First-principles data

We ran r²SCAN on Sn4Hg2S3Te3 (Pm) (at 2 GPa) and found that its volume per atom is 28.5 A^3/atom. We ran MS-B86bl on Cd3CaO4 (cadmium calcium oxide) (Cmmm, no. 65) (+0.5% equibiaxial strain in (001)) and found that its volume per atom is 13.8 A^3/atom. We ran r2SCAN+D3(BJ) on PtS3Se3Sn2 (P3m1, no. 156) and found that its volume per atom is 23.0 A^3/atom. When rhombohedral CoLaO3 (+1% equibiaxial strain in (0001)) is calculated with r²SCAN, the volume per atom is 11.2 A^3/atom. As measured, unstrained CoLaO3 (Pm-3m) has a volume of 11.15 Å³/atom (diffraction). When Pd2AuIn (P4/mmm) is calculated with MACE-MPA-0 (machine-learned potential), the volume per atom is 17.2 A^3/atom. We ran GGA-PBEsol on the Ru-Rh-Ag-Al compound Ru2RhAgAl6 (Amm2, no. 38) and found that its volume per atom is 14.0 A^3/atom. We ran rigid-ion Morse (force field) on TiO2 (titanium oxide) (P63/mmc, no. 194) and found that its volume per atom is 23.3 A^3/atom. Experimentally, TiO2 (P42/mnm) has a volume of 10.39 Å³/atom (diffraction). When the Co-Pd compound Co5Pd (P-3m1, no. 164) is calculated with PET-OMat-S (machine-learned potential), the volume per atom is 11.8 A^3/atom. We ran PET-OMat-S+D3(BJ) (machine-learned potential) on Cr2S3Se (P3m1, no. 156) (+1% equibiaxial strain in (0001)) and found that its volume per atom is 16.2 A^3/atom. We ran GGA-PBEsol on Hf8Co (I4/mmm) and found that its volume per atom is 19.8 A^3/atom. We ran r²SCAN on As2BiLa4Sb (P2/m, no. 10) and found that its volume per atom is 32.8 A^3/atom. When the Fe-Co-Ni compound Fe3CoNi8 (Cmmm, no. 65) is calculated with GGA-PBEsol, the volume per atom is 10.6 A^3/atom. We ran r²SCAN on foordite Nb2O6Sn and found that its volume per atom is 13.0 A^3/atom. In experiments on Nb2O6Sn (C2/c), the volume is 12.87 Å³/atom (diffraction). When S4SiZr (I41/amd, no. 141) (external pressure of 1 GPa) is calculated with GGA-PBEsol, the volume per atom is 20.5 A^3/atom. When Ag3BGa2O12Zn6 (I222, no. 23) (+1.5% equibiaxial strain in (010)) is calculated with r²SCAN, the volume per atom is 11.9 A^3/atom. We ran r²SCAN on MnCo2B4 (manganese cobalt boride) (Immm, no. 71) (spin spiral, turn angle 90°) (remark: doubtful) and found that its volume per atom is 7.6 A^3/atom. We ran HSE on the Ta-V-Cr compound Ta5VCr2 (I4/mmm, no. 139) (+1.5% equibiaxial strain in (110)) and found that its volume per atom is 16.1 A^3/atom. We ran HSE on BaCl2HgO2Pb (Cm, no. 8) and found that its volume per atom is 24.0 A^3/atom. We ran r²SCAN on the La-Cu-Au-Sn compound LaCuAuSn2 (I-4m2, no. 119) and found that its volume per atom is 23.3 A^3/atom. We ran r²SCAN on the Pt-Pd compound Pt3Pd4 (R3, no. 146) and found that its volume per atom is 15.0 A^3/atom. We ran GGA-PBEsol on Ca3Ni8In (R3m) (at 15 GPa) and found that its volume per atom is 12.9 A^3/atom. We ran LDA on CoFeIP (Pmm2, no. 25) and found that its volume per atom is 17.2 A^3/atom. When the Hf-V-Mn compound HfV6Mn2 (C2/m, no. 12) is calculated with HISS, the volume per atom is 13.2 A^3/atom. We ran PET-OMat-S (machine-learned potential) on the V-W-Al compound V3W2Al (P4/mmm, no. 123) and found that its volume per atom is 14.7 A^3/atom. We ran GGA-PBEsol on the Mo-Ru compound MoRu5 (Cmmm, no. 65) (external pressure of 6 GPa) and found that its volume per atom is 13.4 A^3/atom. We ran MACE-MPA-0 (machine-learned potential) on the Ir-Pt-Cu-Al compound IrPtCuAl6 (P4mm, no. 99) and found that its volume per atom is 17.1 A^3/atom. When Hf2Zn3Si (hafnium zinc silicide) (Fmmm, no. 69) is calculated with GGA-PBEsol, the volume per atom is 15.8 A^3/atom. We ran HSE on RaMgBiH (radium magnesium bismuth hydride) (P3m1, no. 156) and found that its volume per atom is 28.1 A^3/atom. We ran r²SCAN on Sr2ZnF6 (strontium zinc fluoride) (I4/mmm, no. 139) and found that its volume per atom is 13.7 A^3/atom. When CdSnAs2 (Ama2) is calculated with GGA-PBEsol, the volume per atom is 28.2 A^3/atom. When the Co-Pd-Al compound CoPd6Al (P4/mmm, no. 123) is calculated with EAM (force field) (remark: not the ground state), the volume per atom is 14.6 A^3/atom. When Cs3InF6 (Fm-3m) is calculated with WC, the volume per atom is 22.6 A^3/atom.